HSE06 hybrid DFT gives K2Tl3InBr6 [C2] (+0.5% biaxial strain in the (001) plane) a computed VBM–CBM gap of 3.24 eV.
HSE06+D3(BJ) predicts that PtSeTe [#12] ([010], [001] shear strain component = +1.5%) has a computed VBM–CBM gap of 0.00 eV.
CAM-B3LYP predicts that ordered Mg<sub>0.6</sub>Zn<sub>0.4</sub>S<sub>0.6</sub>Se<sub>0.4</sub> [#160] (under an applied pressure of 1 GPa) has a computed VBM–CBM gap of 5.86 eV.
LC-ωPBE gives chalcopyrite zinc germanium arsenide (+3.6% (110) biaxial strain, out-of-plane dimension fixed) a computed VBM–CBM gap of 5.05 eV. As measured, unstrained ZnGeAs2 (chalcopyrite, I-42d) has a band gap of 1.15 eV (300 K).
HSE06 hybrid DFT predicts that YScIn<sub>2</sub>N<sub>4</sub> [#12] has a computed VBM–CBM gap of 2.97 eV.
DD-PBE0 predicts that ordered Cd<sub>0.5</sub>Zn<sub>0.5</sub>Te [#8] has a computed VBM–CBM gap of 1.57 eV.
HSE06 hybrid DFT predicts that Hf2S [P63/mmc] (-1.2% uniaxial strain along [11-20]) has a computed VBM–CBM gap of 0.00 eV.
B1WC predicts that CaMgAsO<sub>4</sub>F [#15] has a computed VBM–CBM gap of 5.97 eV.
HSE06 hybrid DFT predicts that ordered NaHgTe<sub>0.25</sub>Se<sub>0.75</sub> [#8] has a computed VBM–CBM gap of 2.01 eV.
DFT (PBEsol) gives TaIr<sub>5</sub> [#65] (+0.75% (001) biaxial strain) a computed VBM–CBM gap of 0.00 eV.
TASK gives InGa<sub>3</sub>Al<sub>2</sub>As<sub>6</sub> [#25] (at the lattice parameters of InGa<sub>3</sub>Al<sub>2</sub>P<sub>6</sub>) a computed VBM–CBM gap of 1.88 eV.
HISS gives ordered GaP<sub>0.2</sub>As<sub>0.8</sub> [#160] a computed VBM–CBM gap of 1.96 eV. When GaP0.2As0.8 (alloy, F-43m) is measured, the band gap is 1.67 eV (polycrystal, 1e+17 carriers per cm³, 300 K, direct, electroreflectance).
evGW@r²SCAN predicts that Rb<sub>2</sub>MnF<sub>5</sub>Br [#107] has a computed VBM–CBM gap of 6.61 eV.
B3PW91 predicts that Rb<sub>2</sub>TeBr<sub>6</sub> (rubidium hexabromotellurate) [#87] has a computed VBM–CBM gap of 3.22 eV. Experiment gives Rb2TeBr6 (Fm-3m) an optical gap of 2.0 eV (300 K, diffuse reflectance).
HISS gives GdIr [#194] a computed VBM–CBM gap of 0.00 eV.
r²SCAN+D3(BJ) gives TiMoS<sub>4</sub> [#160] (at the lattice parameters of ZrMoS<sub>4</sub>) a computed VBM–CBM gap of 0.00 eV.
r²SCAN0 predicts that Sn<sub>3</sub>As<sub>4</sub> [#215] has a computed VBM–CBM gap of 1.77 eV.
HSE06 hybrid DFT predicts that Al<sub>5</sub>BN<sub>6</sub> [#157] (+2% strain applied along the [0001] axis) has a computed VBM–CBM gap of 5.97 eV.
HSE06 hybrid DFT gives Hf<sub>4</sub>Ir<sub>4</sub>BiSb<sub>3</sub> [#215] a computed VBM–CBM gap of 1.27 eV.
HSE06 hybrid DFT predicts that Cd<sub>4</sub>SO<sub>3</sub> [#186] has a computed VBM–CBM gap of 1.30 eV.
WC gives TiMo<sub>5</sub> [#12] a computed VBM–CBM gap of 0.00 eV.
r²SCAN+D3(BJ) gives TaS<sub>2</sub>H [#160] a computed VBM–CBM gap of 2.23 eV.
HSE06 hybrid DFT gives Sc<sub>2</sub>PbSb [#166] a computed VBM–CBM gap of 0.00 eV.
HISS predicts that MoNb<sub>2</sub>N<sub>3</sub> [#8] has a computed VBM–CBM gap of 0.00 eV.